Relaxed structures from a DFT study of Fe on Te's site in TeO2 (P41212)

They can include metastable forms and reference structures, such as a clean host or a free molecule. Learned potentials proposed many of the starting structures, and made any amorphous part.

A periodic cell (FeO32Te15, charge +5, net moment 1 μB), relaxed in HSE06 with forces of up to 0.23 eV/Å left:
48
Lattice="-9.6885 0 0 0 -9.6885 0 -4.8443 -4.8443 7.7035" pbc="T T T"
Te -4.462 -9.416 0.032
Te -4.427 -4.699 0.09
Te -9.304 -4.694 0.228
O -0.493 -8.499 0.313
O -2.997 -6.233 0.435
O -8.32 -6.284 0.644
O -3.181 -1.181 0.56
O -9.219 -8.912 0.884
O -4.271 -8.417 1.585
O -3.823 -3.782 1.571
O -8.993 -3.811 1.857
Te -2.51 -2.12 2.049
Te -2.646 -7.105 2.072
Te -7.28 -6.975 2.109
O -6.263 -5.412 2.301
Te -7.549 -2.334 2.295
O -10.958 -5.592 2.418
O -1.742 -9.988 2.581
O -6.24 -10.516 2.751
O -8.969 -11.016 2.908
O -3.844 -6.284 3.282
O -3.781 -11.536 3.428
O -8.582 -6.713 3.431
Te -4.883 -4.711 3.732
Te -10.118 -9.631 3.82
Te -9.914 -5.06 3.866
O -7.338 -3.171 4.033
Te -5.099 -10.033 4.112
O -11.274 -3.507 4.153
O -6.485 -8.479 4.396
O -11.731 -8.332 4.557
O -5.875 -5.766 5.008
O -10.567 -10.797 5.231
O -10.747 -5.976 5.347
O -5.813 -11.236 5.543
O -3.811 -4.554 5.461
Te -11.87 -12.277 5.67
Te -7.65 -11.865 5.686
Te -7.165 -7.423 5.795
Te -11.654 -7.457 6.173
Fe -4.581 -5.926 6.308
O -7.905 -9.108 6.53
O -7.802 -13.523 6.624
O -12.622 -8.989 6.933
O -5.578 -7.419 6.895
O -10.666 -12.797 6.975
O -10.168 -7.769 7.188
O -12.712 -6.354 7.225

A periodic cell (FeO32Te15, charge +4, net moment 2 μB), relaxed in HSE06 with forces of up to 0.13 eV/Å left:
48
Lattice="-9.6885 0 0 0 -9.6885 0 -4.8443 -4.8443 7.7035" pbc="T T T"
Te -4.711 -9.472 0.004
Fe -9.307 -9.308 0
Te -4.583 -4.583 0
O -3.227 -6.057 0.447
O -3.213 -1.184 0.446
O -7.904 -5.957 0.49
O -8.438 -1.142 0.478
O -8.97 -8.433 1.327
O -4.144 -8.458 1.457
O -8.986 -3.633 1.468
O -4.021 -3.605 1.465
Te -2.602 -7.1 1.943
Te -7.648 -2.157 1.861
Te -2.559 -2.146 1.91
Te -7.293 -6.978 1.955
O -6.172 -10.415 2.406
O -10.97 -10.326 2.392
O -10.99 -5.566 2.437
O -6.014 -5.498 2.395
O -3.667 -11.349 3.344
O -8.477 -6.564 3.334
O -8.612 -11.399 3.38
O -3.682 -6.611 3.381
Te -9.865 -9.785 3.817
Te -5.082 -9.925 3.852
Te -9.87 -5.025 3.853
Te -4.94 -5.019 3.887
O -11.456 -8.524 4.323
O -6.554 -3.766 4.324
O -6.505 -8.511 4.359
O -11.408 -3.631 4.37
O -5.572 -11.014 5.298
O -10.343 -10.857 5.31
O -10.411 -6.144 5.268
O -5.482 -6.124 5.312
Te -7 -12.491 5.844
Te -11.822 -12.135 5.751
Te -11.943 -7.445 5.763
Te -6.99 -7.402 5.793
O -13.302 -8.987 6.247
O -8.448 -8.865 6.239
O -8.475 -4.14 6.236
O -13.274 -4.126 6.378
O -5.984 -13.281 7.226
O -10.799 -12.746 7.214
O -10.9 -8.071 7.257
O -6.027 -8.057 7.257
Te -14.317 -9.556 7.7

A periodic cell (FeO32Te15, charge +3, net moment 1 μB), relaxed in HSE06 with forces of up to 0.12 eV/Å left:
48
Lattice="-9.6885 0 0 0 -9.6885 0 -4.8443 -4.8443 7.7035" pbc="T T T"
Te -4.65 -9.497 0
Te -4.564 -4.681 0.042
Te -9.373 -4.669 0.093
O -3.108 -6.023 0.549
O -3.088 -1.145 0.518
O -8.061 -6.083 0.623
O -9.729 -8.319 0.702
O -8.275 -1.105 0.67
O -4.214 -8.384 1.48
O -8.857 -3.609 1.547
O -4.154 -3.618 1.51
Te -7.351 -2.222 1.847
Te -2.664 -7.079 2.012
Te -2.568 -2.209 1.962
Te -7.245 -6.971 2.098
O -6.212 -10.236 2.406
O -10.914 -5.543 2.407
O -10.969 -10.391 2.487
O -6.062 -5.509 2.483
O -3.769 -11.394 3.323
O -8.538 -6.625 3.368
O -3.713 -6.449 3.438
O -8.317 -11.559 3.533
Te -5.02 -9.817 3.792
Te -9.86 -4.983 3.839
Te -4.871 -4.809 3.861
Te -10.014 -9.8 3.959
O -11.468 -8.525 4.338
O -11.429 -3.715 4.326
O -6.624 -3.7 4.287
O -6.487 -8.323 4.412
O -5.744 -10.955 5.128
O -10.358 -6.136 5.238
Te -7.43 -12.054 5.268
O -10.44 -10.958 5.328
O -5.492 -5.897 5.3
Te -12.113 -12.534 5.839
Te -11.834 -7.405 5.811
Te -7.13 -7.32 5.85
O -13.322 -4.469 6.081
O -8.41 -4.027 6.317
O -13.092 -9.031 6.406
O -8.087 -8.949 6.49
Fe -4.51 -5.869 6.868
O -5.647 -7.446 7.141
O -10.974 -12.924 7.247
O -10.667 -7.896 7.165
O -5.839 -13.125 7.694

A periodic cell (FeO32Te15, charge +3, net moment 7 μB), relaxed in HSE06 with forces of up to 0.26 eV/Å left:
48
Lattice="-9.6885 0 0 0 -9.6885 0 -4.8443 -4.8443 7.7035" pbc="T T T"
Te -4.675 -9.477 0.001
Te -4.558 -4.685 0.025
Te -9.387 -4.683 0.122
O -3.106 -6.025 0.531
O -3.093 -1.115 0.519
O -8.1 -6.123 0.622
O -9.705 -8.418 0.71
O -8.173 -1.168 0.723
O -4.234 -8.363 1.482
O -4.133 -3.61 1.48
O -8.846 -3.633 1.576
Te -7.289 -2.277 1.926
Te -2.566 -2.194 1.948
Te -2.668 -7.082 2.002
Te -7.27 -6.989 2.103
O -6.183 -10.272 2.418
O -10.925 -5.536 2.399
O -6.087 -5.511 2.442
O -10.967 -10.359 2.49
O -3.762 -11.396 3.319
O -8.559 -6.634 3.376
O -3.707 -6.444 3.423
O -8.306 -11.539 3.565
Te -5.015 -9.823 3.813
Te -9.893 -4.98 3.845
Te -4.901 -4.817 3.836
Te -10.002 -9.75 3.948
O -6.643 -3.686 4.296
O -11.401 -3.649 4.293
O -11.518 -8.507 4.357
O -6.498 -8.347 4.385
O -5.731 -10.959 5.152
O -10.467 -6.119 5.242
Te -7.436 -12.042 5.301
O -10.375 -10.9 5.326
O -5.491 -5.911 5.25
Te -12.12 -12.484 5.811
Te -11.877 -7.42 5.844
Te -7.107 -7.329 5.84
O -13.294 -4.372 6.035
O -8.428 -4.018 6.314
O -13.089 -9.032 6.437
O -8.121 -8.952 6.448
Fe -4.394 -5.863 6.887
O -5.674 -7.494 7.127
O -10.974 -12.904 7.218
O -10.698 -7.875 7.187
O -5.81 -13.224 7.693

A periodic cell (FeO32Te15, charge +2), relaxed in HSE06 with forces of up to 0.31 eV/Å left:
48
Lattice="-9.6885 0 0 0 -9.6885 0 -4.8443 -4.8443 7.7035" pbc="T T T"
Te -4.682 -9.55 0.023
Fe -9.287 -9.305 0.037
O -3.087 -6.016 0.481
O -7.892 -5.947 0.515
O -3.21 -1.191 0.484
O -8.644 -1.149 0.498
O -9.004 -8.382 1.293
O -4.109 -8.444 1.414
O -4.118 -3.597 1.438
O -9.066 -3.604 1.46
Te -2.553 -7.11 1.891
Te -2.614 -2.255 1.921
Te -7.677 -2.178 1.889
Te -7.252 -6.933 1.952
O -6.21 -10.424 2.427
O -11.034 -10.286 2.43
O -6.013 -5.478 2.398
O -10.99 -5.533 2.465
O -3.727 -11.452 3.337
O -3.681 -6.627 3.308
O -8.474 -6.535 3.308
O -8.637 -11.423 3.386
Te -9.94 -9.729 3.814
Te -5.082 -9.921 3.853
Te -4.873 -5.081 3.874
Te -9.853 -5.007 3.855
O -6.57 -3.806 4.332
O -6.617 -8.587 4.376
O -11.478 -8.501 4.358
O -11.422 -3.664 4.425
O -10.361 -6.153 5.242
O -5.436 -6.212 5.219
O -5.58 -11.065 5.271
O -10.399 -10.839 5.275
Te -6.983 -12.554 5.848
Te -11.821 -12.127 5.773
Te -11.958 -7.394 5.796
Te -7.102 -7.45 5.776
O -8.46 -4.205 6.24
O -13.289 -8.947 6.292
O -8.444 -8.946 6.268
O -13.207 -4.112 6.473
O -5.984 -13.635 7.211
O -10.769 -12.692 7.197
O -6.034 -8.025 7.218
O -10.871 -7.935 7.212
Te -14.41 -9.507 7.676
Te -9.509 -9.499 7.699

A periodic cell (FeO32Te15, charge +2, net moment 2 μB), relaxed in HSE06 with forces of up to 0.13 eV/Å left:
48
Lattice="-9.6885 0 0 0 -9.6885 0 -4.8443 -4.8443 7.7035" pbc="T T T"
Te -4.731 -9.543 0.034
Fe -9.33 -9.33 0.004
Te -4.651 -4.652 0
O -7.908 -5.958 0.496
O -3.11 -6.049 0.487
O -8.428 -1.159 0.459
O -3.168 -1.191 0.455
O -8.999 -8.444 1.325
O -4.148 -8.476 1.45
O -9.065 -3.624 1.433
O -4.086 -3.59 1.436
Te -7.668 -2.224 1.832
Te -2.576 -7.115 1.93
Te -7.289 -6.972 1.941
Te -2.582 -2.218 1.893
O -6.184 -10.397 2.417
O -10.995 -10.314 2.389
O -6.053 -5.498 2.435
O -10.995 -5.533 2.461
O -8.639 -11.425 3.339
O -3.682 -11.329 3.328
O -8.504 -6.576 3.296
O -3.712 -6.609 3.337
Te -9.887 -9.786 3.791
Te -5.109 -9.957 3.855
Te -9.859 -5.015 3.855
Te -4.941 -5.042 3.91
O -11.46 -8.561 4.368
O -6.482 -8.53 4.381
O -6.59 -3.796 4.359
O -11.423 -3.665 4.416
O -10.377 -6.154 5.243
O -5.547 -11.032 5.291
O -10.338 -10.902 5.265
O -5.466 -6.15 5.313
Te -11.815 -12.128 5.763
Te -11.96 -7.425 5.774
Te -7.061 -7.422 5.811
Te -7.073 -12.52 5.872
O -13.322 -8.992 6.255
O -8.427 -8.928 6.273
O -8.484 -4.219 6.268
O -13.299 -4.138 6.387
O -6.025 -13.304 7.243
O -10.807 -12.745 7.214
O -10.891 -7.962 7.217
O -6.031 -8.002 7.252
Te -14.39 -9.569 7.673

A periodic cell (FeO32Te15, charge +1, net moment 3 μB), relaxed in HSE06 with forces of up to 0.19 eV/Å left:
48
Lattice="-9.6885 0 0 0 -9.6885 0 -4.8443 -4.8443 7.7035" pbc="T T T"
Te -4.672 -9.549 0.009
Fe -9.317 -9.318 0
Te -4.664 -4.663 0.001
O -7.903 -5.96 0.522
O -3.094 -6.017 0.495
O -3.16 -1.18 0.488
O -8.395 -1.127 0.468
O -8.963 -8.461 1.339
O -4.127 -8.429 1.403
O -9.047 -3.584 1.439
O -4.12 -3.589 1.428
Te -2.575 -7.114 1.92
Te -2.587 -2.256 1.918
Te -7.592 -2.171 1.852
Te -7.274 -6.969 1.952
O -6.186 -10.355 2.427
O -10.998 -10.312 2.418
O -10.97 -5.522 2.459
O -6.052 -5.481 2.451
O -8.605 -11.398 3.341
O -3.708 -11.44 3.323
O -8.501 -6.572 3.301
O -3.702 -6.602 3.326
Te -9.868 -9.774 3.788
Te -5.046 -9.89 3.852
Te -9.844 -4.999 3.853
Te -4.931 -5.023 3.917
O -6.595 -8.552 4.381
O -11.447 -8.545 4.378
O -6.554 -3.759 4.363
O -11.416 -3.656 4.404
O -10.366 -6.125 5.246
O -5.511 -11.029 5.277
O -10.325 -10.896 5.254
O -5.468 -6.153 5.287
Te -11.812 -12.117 5.753
Te -11.959 -7.419 5.784
Te -7.1 -7.43 5.786
Te -7.015 -12.435 5.852
O -13.273 -8.971 6.3
O -8.433 -8.964 6.277
O -8.427 -4.202 6.265
O -13.305 -4.117 6.365
O -5.971 -13.239 7.236
O -10.802 -12.746 7.183
O -6.024 -8.004 7.216
O -10.861 -7.938 7.209
Te -14.393 -9.517 7.694

A periodic cell (FeO32Te15, net moment 4 μB), relaxed in HSE06 with forces of up to 0.21 eV/Å left:
48
Lattice="-9.6885 0 0 0 -9.6885 0 -4.8443 -4.8443 7.7035" pbc="T T T"
Te -4.673 -9.552 0.005
Fe -9.192 -9.192 0
Te -4.676 -4.676 -0.001
O -8.24 -1.05 0.441
O -8.005 -6.03 0.549
O -3.096 -6.031 0.501
O -3.141 -1.176 0.5
O -4.142 -8.43 1.405
O -9.02 -3.554 1.401
O -4.133 -3.597 1.415
O -8.97 -8.442 1.557
Te -7.56 -2.136 1.838
Te -2.566 -7.133 1.921
Te -2.572 -2.254 1.925
Te -7.409 -7.085 1.977
O -6.161 -10.333 2.429
O -10.916 -5.554 2.436
O -6.091 -5.526 2.442
O -11.026 -10.343 2.463
O -8.587 -11.398 3.325
O -3.732 -11.445 3.31
O -3.673 -6.603 3.325
O -8.484 -6.553 3.413
Te -9.871 -9.815 3.832
Te -5.026 -9.87 3.853
Te -9.835 -4.99 3.852
Te -4.971 -5.025 3.873
O -11.397 -3.638 4.292
O -6.601 -8.574 4.394
O -11.447 -8.515 4.379
O -6.554 -3.74 4.378
O -5.5 -6.178 5.242
O -5.49 -11.004 5.276
O -10.37 -10.934 5.263
O -10.398 -6.07 5.27
Te -11.929 -12.252 5.728
Te -11.977 -7.408 5.783
Te -7.098 -7.416 5.78
Te -6.98 -12.404 5.867
O -13.284 -4.125 6.148
O -13.274 -8.985 6.299
O -8.439 -8.976 6.289
O -8.398 -4.176 6.302
O -10.873 -12.848 7.155
O -6.019 -7.983 7.204
O -10.875 -7.939 7.203
O -5.894 -13.085 7.263
Te -14.398 -9.518 7.698

A periodic cell (FeO32Te15, charge -1, net moment 5 μB), relaxed in HSE06 with forces of up to 0.20 eV/Å left:
48
Lattice="-9.6885 0 0 0 -9.6885 0 -4.8443 -4.8443 7.7035" pbc="T T T"
Fe -9.268 -9.268 0
Te -9.541 -4.715 0.002
Te -4.673 -4.673 0
O -7.989 -5.999 0.548
O -3.092 -6.027 0.501
O -8.251 -1.184 0.483
O -3.129 -1.148 0.502
O -4.153 -8.423 1.391
O -9.04 -3.622 1.442
O -4.107 -3.578 1.398
O -8.904 -8.358 1.539
Te -2.571 -7.138 1.922
Te -7.555 -2.225 1.851
Te -2.551 -2.229 1.918
Te -7.445 -7.133 1.96
O -6.169 -10.354 2.437
O -10.901 -5.576 2.435
O -6.057 -5.462 2.428
O -10.992 -10.327 2.45
O -8.593 -11.437 3.328
O -3.719 -11.437 3.301
O -3.664 -6.587 3.324
O -8.447 -6.529 3.435
Te -9.827 -9.833 3.842
Te -5.039 -9.882 3.853
Te -9.828 -4.984 3.853
Te -4.989 -4.982 3.864
O -11.372 -3.602 4.269
O -6.592 -8.563 4.403
O -11.432 -8.508 4.381
O -6.593 -3.748 4.375
O -5.509 -11.013 5.268
O -10.307 -10.901 5.277
O -10.42 -6.056 5.27
O -5.483 -6.147 5.255
Te -11.977 -12.289 5.744
Te -11.982 -7.415 5.782
Te -7.073 -7.395 5.786
Te -7.068 -12.399 5.853
O -13.202 -4.06 6.164
O -13.268 -8.996 6.314
O -8.423 -8.949 6.306
O -8.466 -4.195 6.262
O -6.028 -13.096 7.221
O -10.844 -12.833 7.157
O -5.993 -7.973 7.203
O -10.872 -7.936 7.203
Te -9.559 -14.384 7.702

A periodic cell (FeO32Te15, charge -2, net moment 4 μB), relaxed in HSE06 with forces of up to 0.16 eV/Å left:
48
Lattice="-9.6885 0 0 0 -9.6885 0 -4.8443 -4.8443 7.7035" pbc="T T T"
Fe -9.253 -9.252 0
Te -9.55 -4.719 0.005
Te -4.677 -4.677 0
O -3.09 -6.018 0.513
O -8.088 -1.165 0.502
O -3.097 -1.124 0.523
O -8.089 -6.057 0.576
O -4.17 -8.406 1.378
O -9.02 -3.609 1.42
O -4.107 -3.566 1.383
O -9.039 -8.373 1.73
Te -2.55 -7.152 1.91
Te -7.494 -2.237 1.867
Te -2.527 -2.212 1.931
Te -7.568 -7.222 1.983
O -6.146 -10.34 2.45
O -10.849 -5.598 2.419
O -6.057 -5.477 2.398
O -11.024 -10.345 2.525
O -8.584 -11.439 3.314
O -3.731 -11.443 3.3
O -3.626 -6.581 3.313
O -8.414 -6.499 3.511
Te -4.999 -4.968 3.817
Te -5.015 -9.859 3.852
Te -9.813 -9.842 3.886
Te -9.818 -4.974 3.852
O -11.343 -3.569 4.194
O -6.598 -8.575 4.405
O -11.425 -8.47 4.392
O -6.595 -3.74 4.39
O -5.5 -6.179 5.179
O -5.496 -10.99 5.255
O -10.32 -10.9 5.306
O -10.443 -6.005 5.285
Te -12.068 -12.41 5.721
Te -7.082 -12.338 5.837
Te -11.997 -7.394 5.795
Te -7.057 -7.37 5.774
O -13.218 -4.194 5.974
O -13.251 -9.014 6.325
O -8.41 -8.951 6.321
O -8.454 -4.175 6.286
O -10.902 -12.933 7.127
O -6.01 -12.932 7.202
O -10.863 -7.934 7.191
O -5.968 -7.941 7.182
Te -9.565 -14.396 7.7

A periodic cell (FeO32Te15, charge -3, net moment 3 μB), relaxed in HSE06 with forces of up to 0.15 eV/Å left:
48
Lattice="-9.6885 0 0 0 -9.6885 0 -4.8443 -4.8443 7.7035" pbc="T T T"
Te -9.6 -4.682 0.016
Te -4.708 -4.702 0.023
Fe -9.107 -9.079 0.056
O -3.119 -6.03 0.524
O -8.025 -1.149 0.529
O -8.158 -5.949 0.639
O -3.093 -1.15 0.561
O -4.172 -8.44 1.364
O -4.134 -3.58 1.397
O -9.102 -3.546 1.426
O -9.368 -8.396 1.85
Te -7.735 -7.431 1.773
Te -2.551 -7.173 1.901
Te -7.511 -2.255 1.888
Te -2.537 -2.248 1.973
O -5.992 -5.528 2.336
O -10.884 -5.609 2.396
O -6.152 -10.359 2.458
O -11.06 -10.386 2.582
O -3.767 -11.468 3.314
O -8.578 -11.418 3.339
O -3.617 -6.616 3.323
O -8.496 -6.512 3.459
Te -9.757 -5.068 3.811
Te -5 -5.023 3.775
Te -5.029 -9.871 3.86
Te -9.846 -9.838 3.918
O -11.382 -3.548 4.147
O -6.615 -8.63 4.433
O -11.448 -8.467 4.408
O -6.583 -3.747 4.358
O -5.531 -6.21 5.152
O -5.519 -11.005 5.258
O -10.359 -10.879 5.345
O -10.461 -6.016 5.287
Te -12.037 -12.464 5.714
Te -7.083 -7.375 5.744
Te -7.092 -12.368 5.817
Te -12.008 -7.377 5.811
O -13.129 -4.286 6.032
O -13.299 -8.988 6.336
O -8.349 -4.291 6.283
O -8.434 -8.959 6.353
O -10.721 -12.923 7.009
O -5.994 -12.871 7.194
O -10.888 -7.946 7.204
O -6.006 -7.89 7.177
Te -9.532 -14.427 7.673

A periodic cell (FeO32Te15, charge -4, net moment 2 μB), relaxed in HSE06 with forces of up to 0.13 eV/Å left:
48
Lattice="-9.6885 0 0 0 -9.6885 0 -4.8443 -4.8443 7.7035" pbc="T T T"
Te -9.598 -4.677 0.036
Te -4.712 -4.713 0.002
O -3.116 -6.057 0.508
O -7.996 -1.113 0.541
O -3.054 -1.158 0.568
O -8.165 -5.866 0.761
O -4.169 -8.454 1.364
O -4.109 -3.591 1.363
O -9.149 -3.463 1.403
O -9.305 -8.427 1.835
Te -7.71 -7.378 1.871
Te -2.519 -7.177 1.895
Te -7.52 -2.239 1.892
Te -2.521 -2.25 1.986
O -5.968 -5.511 2.309
O -10.869 -5.634 2.386
O -6.16 -10.35 2.463
O -11.085 -10.397 2.638
O -3.813 -11.471 3.267
O -3.593 -6.618 3.309
O -8.584 -11.409 3.355
O -8.523 -6.526 3.522
Te -4.979 -5.002 3.755
Te -5.018 -9.86 3.851
Te -9.831 -4.994 3.852
Te -9.848 -9.824 3.952
O -11.368 -3.669 4.183
O -6.627 -8.654 4.436
O -11.46 -8.433 4.398
O -6.564 -3.736 4.35
O -5.556 -6.237 5.07
O -5.507 -11 5.242
O -10.478 -6.022 5.322
O -10.359 -10.813 5.397
Te -7.094 -7.366 5.72
Te -12.215 -12.552 5.825
Te -7.083 -12.361 5.814
Te -12.021 -7.361 5.812
O -13.265 -4.459 5.869
O -13.297 -9.012 6.342
O -8.436 -8.955 6.344
O -8.305 -4.304 6.301
O -10.711 -13.009 6.947
O -6.002 -7.898 7.137
O -5.954 -12.837 7.162
O -10.9 -7.959 7.199
Te -9.52 -14.442 7.668
Fe -13.775 -13.776 7.702

A periodic cell (FeO32Te15, charge +2, net moment 4 μB), relaxed in HSE06 with forces of up to 0.14 eV/Å left:
48
Lattice="-9.6885 0 0 0 -9.6885 0 -4.8443 -4.8443 7.7035" pbc="T T T"
Te -4.715 -9.526 0.023
Fe -9.325 -9.325 0
Te -4.636 -4.636 0
O -3.159 -1.181 0.449
O -3.104 -6.035 0.489
O -7.888 -5.93 0.512
O -8.42 -1.153 0.464
O -8.979 -8.457 1.325
O -4.136 -8.462 1.441
O -9.053 -3.615 1.442
O -4.074 -3.577 1.436
Te -7.65 -2.209 1.833
Te -2.573 -7.106 1.932
Te -2.572 -2.205 1.891
Te -7.272 -6.953 1.953
O -6.178 -10.384 2.418
O -10.988 -10.297 2.377
O -10.977 -5.529 2.456
O -6.046 -5.483 2.453
O -8.629 -11.407 3.333
O -3.67 -11.313 3.324
O -8.494 -6.568 3.304
O -3.707 -6.601 3.339
Te -9.873 -9.772 3.775
Te -5.093 -9.936 3.852
Te -9.85 -5.006 3.852
Te -4.928 -5.029 3.929
O -11.445 -8.55 4.365
O -6.469 -8.514 4.38
O -6.563 -3.784 4.371
O -11.413 -3.649 4.4
O -10.374 -6.132 5.248
O -5.54 -11.021 5.287
O -10.328 -10.889 5.252
O -5.453 -6.143 5.327
Te -11.797 -12.116 5.751
Te -11.95 -7.418 5.772
Te -7.05 -7.416 5.814
Te -7.053 -12.494 5.871
O -13.306 -8.98 6.263
O -8.421 -8.918 6.268
O -8.46 -4.209 6.263
O -13.301 -4.135 6.379
O -5.997 -13.264 7.24
O -10.774 -12.732 7.192
O -10.88 -7.948 7.215
O -6.025 -8.003 7.255
Te -14.371 -9.559 7.681

A periodic cell (FeO32Te15, charge +4), relaxed in HSE06 with forces of up to 0.24 eV/Å left:
48
Lattice="-9.6885 0 0 0 -9.6885 0 -4.8443 -4.8443 7.7035" pbc="T T T"
Te -9.487 -4.686 0.05
Te -4.703 -4.69 0.067
O -8.218 -1.294 0.366
O -3.144 -5.965 0.502
O -3.178 -1.224 0.522
O -7.912 -6.034 0.626
O -9.486 -8.816 0.799
O -4.128 -8.396 1.477
O -8.918 -3.596 1.501
O -4.249 -3.649 1.555
Te -7.405 -2.279 1.833
Te -2.635 -7.021 1.954
Te -2.634 -2.269 1.983
Te -7.334 -7.042 2.075
O -6.222 -10.294 2.361
O -11.004 -10.426 2.503
O -11.056 -5.41 2.453
O -6.164 -5.63 2.715
O -8.743 -6.751 3.255
O -3.785 -11.406 3.369
O -3.736 -6.483 3.409
O -8.352 -11.544 3.479
Te -5.054 -9.82 3.76
Te -9.996 -9.637 3.812
Te -9.864 -5.036 3.837
Te -4.914 -4.921 3.938
O -6.566 -3.651 4.237
O -11.485 -8.52 4.338
O -11.261 -3.487 4.345
O -6.531 -8.339 4.402
O -5.775 -10.918 5.144
Te -7.426 -12.039 5.251
O -10.28 -10.772 5.318
O -10.449 -6.099 5.258
Te -11.722 -12.044 5.745
O -5.292 -5.766 5.685
Te -11.964 -7.418 5.829
Te -7.174 -7.494 5.941
O -13.054 -4.351 6.078
O -13.203 -9.047 6.338
O -8.424 -8.961 6.328
O -8.234 -4.036 6.33
Fe -14.042 -5.01 7.099
O -10.765 -12.697 7.18
O -10.812 -7.929 7.199
O -5.966 -8.014 7.273
O -5.634 -13.624 7.604
Te -9.413 -14.296 7.671

A periodic cell (FeO32Te15, charge +4, net moment 4 μB), relaxed in HSE06 with forces of up to 0.28 eV/Å left:
48
Lattice="-9.6885 0 0 0 -9.6885 0 -4.8443 -4.8443 7.7035" pbc="T T T"
Te -4.524 -4.69 0.02
Te -4.632 -9.407 0.065
Te -9.394 -4.642 0.121
O -3.022 -5.965 0.527
O -9.92 -8.513 0.57
O -8.161 -6.145 0.642
O -3.259 -1.129 0.564
O -8.152 -1.139 0.7
O -4.198 -8.299 1.49
O -4.139 -3.62 1.502
O -8.802 -3.606 1.568
Te -7.258 -2.273 1.87
Te -2.551 -6.974 2.025
Te -2.611 -2.224 1.999
Te -7.312 -6.984 2.115
O -6.071 -10.24 2.327
O -10.887 -5.49 2.436
O -6.095 -5.536 2.442
O -11.01 -10.4 2.514
O -3.747 -11.447 3.408
O -8.555 -6.619 3.445
O -3.662 -6.404 3.416
O -8.228 -11.472 3.528
Te -4.991 -9.773 3.785
Te -4.911 -4.822 3.82
Te -10.01 -9.752 3.941
Te -9.844 -4.978 3.919
O -6.658 -3.71 4.304
O -11.383 -3.62 4.293
O -11.496 -8.489 4.36
O -6.468 -8.366 4.364
O -5.748 -10.921 5.112
Te -7.39 -11.989 5.238
O -5.451 -5.942 5.244
O -10.328 -10.892 5.347
O -10.486 -6.081 5.299
Te -12.113 -12.512 5.821
Te -7.061 -7.33 5.821
Te -11.883 -7.442 5.866
O -13.33 -4.332 6
O -8.518 -4.064 6.287
O -13.075 -9.059 6.423
O -8.127 -8.922 6.431
Fe -4.355 -5.834 6.873
O -5.639 -7.489 7.134
O -10.722 -7.873 7.23
O -11.04 -13.068 7.295
O -6.043 -13.513 7.586

A periodic cell (FeO32Te15, charge +3, net moment 3 μB), relaxed in HSE06:
48
Lattice="-9.6885 0 0 0 -9.6885 0 -4.8443 -4.8443 7.7035" pbc="T T T"
Te -4.742 -9.53 0.031
Fe -9.331 -9.327 0.003
Te -4.598 -4.596 0.002
O -3.238 -6.071 0.482
O -7.895 -5.938 0.492
O -8.442 -1.164 0.464
O -3.164 -1.173 0.457
O -8.976 -8.447 1.321
O -9.068 -3.635 1.439
O -4.165 -8.484 1.475
O -4.062 -3.589 1.453
Te -7.682 -2.224 1.83
Te -7.293 -6.966 1.94
Te -2.539 -2.154 1.906
Te -2.623 -7.131 1.951
O -6.183 -10.406 2.412
O -10.974 -10.291 2.368
O -6.028 -5.495 2.421
O -11.017 -5.575 2.452
O -8.65 -11.422 3.343
O -3.655 -11.288 3.343
O -8.496 -6.574 3.305
O -3.708 -6.628 3.386
Te -9.858 -9.791 3.795
Te -5.117 -9.965 3.855
Te -9.888 -5.044 3.853
Te -4.947 -5.014 3.91
O -11.475 -8.557 4.319
O -6.447 -8.508 4.366
O -6.581 -3.811 4.364
O -11.421 -3.658 4.404
O -5.556 -11.036 5.295
O -10.34 -10.877 5.28
O -10.418 -6.177 5.251
O -5.448 -6.136 5.332
Te -11.812 -12.137 5.764
Te -11.976 -7.469 5.752
Te -7 -7.385 5.797
Te -7.07 -12.528 5.875
O -13.333 -9.007 6.229
O -8.438 -8.905 6.252
O -8.486 -4.221 6.265
O -13.302 -4.127 6.384
O -6.017 -13.294 7.244
O -10.789 -12.739 7.214
O -10.92 -8.083 7.224
O -6.022 -8.006 7.25
Te -14.376 -9.584 7.676

A periodic cell (FeO32Te15, charge +5, net moment 5 μB), relaxed in HSE06 with forces of up to 0.16 eV/Å left:
48
Lattice="-9.6885 0 0 0 -9.6885 0 -4.8443 -4.8443 7.7035" pbc="T T T"
O -0.858 -8.873 0.052
Te -4.681 -4.734 0.054
Te -9.502 -4.583 0.175
O -3.079 -6.012 0.461
O -3.171 -1.191 0.549
O -9.482 -9.031 0.72
O -8.03 -6.04 0.657
O -4.111 -8.381 1.449
O -4.251 -3.75 1.59
O -8.938 -3.549 1.651
Te -2.572 -7.09 1.887
Te -2.568 -2.201 2.014
Te -7.378 -7.021 2.099
Te -7.205 -2.493 2.279
O -11.055 -5.434 2.449
O -6.162 -10.459 2.532
O -11.006 -10.389 2.506
O -6.184 -5.572 2.623
O -8.733 -6.731 3.339
O -3.709 -6.527 3.328
O -3.737 -11.426 3.422
O -8.428 -11.43 3.587
Te -4.75 -4.958 3.709
Te -5.011 -9.866 3.908
Te -10.011 -9.629 3.865
Te -9.933 -5.009 3.87
O -6.732 -3.401 4.003
O -11.292 -3.484 4.299
O -11.504 -8.519 4.368
O -6.505 -8.4 4.434
O -5.751 -10.958 5.289
O -10.299 -10.796 5.336
O -10.629 -6.02 5.323
Te -7.526 -11.91 5.371
O -5.266 -5.84 5.402
Te -11.792 -12.099 5.749
Te -7.154 -7.493 5.933
Te -11.938 -7.441 5.946
O -13.37 -3.989 5.962
O -8.189 -3.99 6.282
O -8.348 -8.991 6.362
O -13.188 -8.936 6.438
Fe -4.42 -5.168 6.823
O -10.788 -12.752 7.157
O -10.72 -7.934 7.233
O -5.905 -7.843 7.294
O -12.847 -6.21 7.362
Te -9.393 -14.28 7.65
